Computed values

KTlMnCl6 (I-4) was studied in r2SCAN+U, where its mean atomic volume equals 28.1 A^3/atom.

Within r2SCAN+rVV10, KTaN₂ (No. 33) is found to have a mean atomic volume of 18.2 A^3/atom.

LaRuSi3 (I4mm) was studied in rev-vdW-DF2, where its mean atomic volume equals 18.1 A^3/atom.

Within r2SCAN+rVV10, Ga(SO4)F (C2/m) is found to have a mean atomic volume of 12.2 A^3/atom.

Ti2CoNi (Fm-3m) was studied in r²SCAN, where its mean atomic volume equals 13.4 A^3/atom.

Gd₂ZnS₄ (No. 227) was studied in PBE, where its mean atomic volume equals 24.5 A^3/atom.

Within r²SCAN, Ag₅Zn₂Fe₃O₁₀ (No. 12) is found to have a mean atomic volume of 12.1 A^3/atom.

YMgAsSe (No. 160) was studied in HSE06, where its mean atomic volume equals 23.1 A^3/atom.

Within r²SCAN, RhPSe (P213) is found to have a mean atomic volume of 16.5 A^3/atom.

Ta₅Si₃B (No. 193) was studied in r²SCAN, where its mean atomic volume equals 14.5 A^3/atom.

LiPb₂FeO₄ (No. 5) was studied in r2SCAN+U, where its mean atomic volume equals 15.3 A^3/atom.

K3TlV2O8 (P-3m1) was studied in r²SCAN, where its mean atomic volume equals 15.9 A^3/atom.

Measurements on LiFePO4 (Pnma) find a volume of 10.41 Å³/atom (diffraction). Within r2SCAN+U, olivine lithium iron phosphate is found to have a mean atomic volume of 10.4 A^3/atom.

Li₅Tl₃Br₁₂ (No. 2) was studied in r2SCAN+rVV10, where its mean atomic volume equals 26.5 A^3/atom.

Within r²SCAN, Ti₄FeB₇ (No. 25) is found to have a mean atomic volume of 9.2 A^3/atom.

Na₇Fe₆O₁₃ (No. 148) was studied in r2SCAN+U, where its mean atomic volume equals 11.2 A^3/atom.